Computed values

With r2SCAN+rVV10, averaged at 300 K, we obtain for In2SnTe (space group I-42d) a mean hole mass of 0.47 mₑ.

Calculations on orthorhombic Th₂Hg₃Sn₃ (space group Pmmm, no. 47) with r2SCAN yield a volume of 26.0 Å³ per atom.

Calculations on monoclinic Ta₂V₂CN (space group Cm, no. 8) with r2SCAN yield a net moment of 0.00 μB per atom.

Calculations on trigonal LiMgNi₂Ga₂ (space group P3̄m1, no. 164) with r2SCAN, with independent particles yield a film's extinction coefficient k at 248 nm of 2.57 and a film's refractive index n at 248 nm of 1.84.

Calculations on monoclinic BeSiBiP (space group Cc, no. 9) with r2SCAN yield a Debye mean of the sound speeds of 3.40 km/s, a highest sound speed in any direction of 5.42 km/s, a lowest sound speed in any direction of 2.62 km/s, an acoustic impedance of a polycrystal of 27.6 MRayl and a least lattice thermal conductivity at 300 K by Cahill's model of 0.75 W/(m K).

Calculations on rhombohedral Ba₂IrZn (space group R3m, no. 160) with r2SCAN+rVV10 yield a density of 6.13 g/cm³, an energy above competing phases of -3 meV/atom, a cohesive energy of 3.71 eV/atom and a states at Fermi level of 1.00 per eV per atom.

With perturbation theory (r2SCAN), we obtain for tetragonal ordered Cd₀.₂Zn₀.₈Se (space group I4̄m2, no. 119) an electronic permittivity, as AMSET was given it of 6.5.

With r2SCAN+DMFT at 600 K with a fixed double counting, paramagnetic, with an assumed rate for phonons, we obtain for cubic Co₂VAl (space group Fm3̄m, no. 225) a resistivity at 600 K by DMFT of 122 μΩ cm.

With HSE06, we obtain for Pb3TiO5 (space group P4/nmm) a calculated band gap of 2.58 eV.

Calculations on ZrCu4Ag (space group F-43m) with linear response in PBEsol yield an electron-phonon coupling λ of 0.48.

Calculations on rhombohedral Pt₃Au₂ (space group R3̄m, no. 166) with r2SCAN yield a bulk modulus of 213 GPa.

Calculations on Mg5Te4Se (space group I-4m2) with HSEsol, of the electrons alone, at long wavelengths yield a birefringence of 0.004 and a refractive index of 2.215.

With HSE06, we obtain for monoclinic MgGa₂SnN₄ (space group Pc, no. 7) a calculated band gap of 2.59 eV.

With MPB, on r2SCAN with the gap of HSE06, we obtain for monoclinic SrAlSiN₃ (space group P2₁, no. 4) a least pitch of two waveguides at 450 nm of 701 nm.

Calculations on CuHg2AlS4 (space group I-4) with AMSET (on HSE06's bands) yield a mobility of electrons in the photodiode of 176.0 cm²/(V s) and a mobility of holes in the photodiode of 11.4 cm²/(V s).

With r2SCAN+rVV10, we obtain for C15 TaV₂ (space group Fd3̄m, no. 227) a shear modulus of 32 GPa and a Young's modulus of 93 GPa. Experimentally, TaV2 (Fd-3m) has a shear modulus of 47.8 GPa (10 K, resonant ultrasound spectroscopy). Experimentally, TaV2 (alloy, Im-3m) has a Young's modulus of 143.8 GPa (295 K, resonant ultrasound spectroscopy).